Compound	Symmetry	System	Method	Result	measured
KBaBi	F-43m	-	r²SCAN+rVV10	atomic volume 47.9 Å^3/atom	-
Cs7Rb3Ag2Au8	P4/mmm	no spin	DFT-r2SCAN	formation energy -0.25 eV atom⁻¹	-
YKF4	#141	-	optB86b-vdW	atomic volume 15.0 Å^3/atom	YKF4 (P32): volume = 15.83 Å³/atom (293 K, diffraction)
NaFeO3	R-3	-	DFT-PBE	site magnetic moment (max.) 2.05 μ_B; μ_0M 0.00 T; lowest energy among non-FM spin configurations, referenced to FM -149.6 meV per magnetic atom	-
LuAgSe2	P212121	-	r²SCAN+D4	volumetric mass density 7.75 g/cc; energy relative to competing phases 8 meV per atom	density = 7.64 g/cm³ (orthorhombic, AgErSe2 type, X-ray density)
CdKAs	#129	-	r²SCAN+rVV10	formation energy -0.56 eV atom⁻¹	-
Cs3Fe4S6	P-1	-	DFT-r2SCAN	atomic volume 28.0 Å^3/atom	-
GaNaTeSe	#24	-	HSEsol	magnetization M 0.00 μB per atom	-
K2MnAuF8	C2/m	-	r²SCAN+U+rVV10	atomic volume 15.5 Å^3/atom	-
Sr2As2O3Se2	#15	-	DFT-HSE06	computed smallest valence-to-conduction band separation at the same k-point 3.22 eV	-
Ba2Ca2Sb2O	I4/mmm	-	r²SCAN+rVV10	volumetric mass density 4.85 g/cc; energy relative to competing phases -51 meV per atom; E_coh 4.39 eV atom⁻¹	-
Mg3Rh5B2	P4/mbm	-	DFT-PBE	atomic volume 13.3 Å^3/atom	-
CdBa3N	#63	-	DFT-r2SCAN	site magnetic moment (max.) 0.33 μ_B; μ_0M 0.00 T; spin polarization ratio at the Fermi energy (absolute value) 0.0 %; lowest energy among non-FM spin configurations, referenced to FM -26.3 meV per magnetic atom	-
alpha-NaFeO2-type CeKS2	-	-	DFT-r2SCAN	formation energy -2.16 eV atom⁻¹	-
Nd4Ni5Ga3	Pm	-	DFT-PBE	formation energy -0.47 eV atom⁻¹	-
Mo3VO6	#7	-	r²SCAN+U	atomic volume 11.6 Å^3/atom	-
ScCrFeSi2	P4/nmm	-	DFT-r2SCAN	volumetric mass density 4.72 g/cc; energy relative to competing phases 54 meV per atom; E_coh 4.77 eV atom⁻¹; electronic density of states at the Fermi level N(E_F) 0.47 per eV per atom	-
AgAlCl4	I-4	-	r²SCAN+rVV10	formation energy -1.45 eV atom⁻¹	-
TaB3	#189	-	DFT-r2SCAN	magnetization M 0.00 μB per atom	-
GeP	#107	-	r²SCAN+rVV10	formation energy 0.08 eV atom⁻¹	GeP (C2/m): formation enthalpy = -21 kJ/mol (298.15 K)
Cu2Mn4Se5	Cm	-	DFT-r2SCAN	computed smallest valence-to-conduction band separation at the same k-point 0.42 eV	-
PdMnF5	#15	-	r²SCAN+U fit to orders, Monte Carlo	T_N from exchange constants fitted to spin-configuration energies 147 K	-
SbAsS3	#14	-	r²SCAN+rVV10	computed energy band gap 1.89 eV	SbAsS3 (amorphous): optical gap = 1.87 eV (film, 298 K, indirect allowed Tauc fit, after 532 nm laser illumination, optical transmission)
Pb3Mg5Cs2	#139	-	DFT-r2SCAN	magnetization M 0.00 μB per atom	-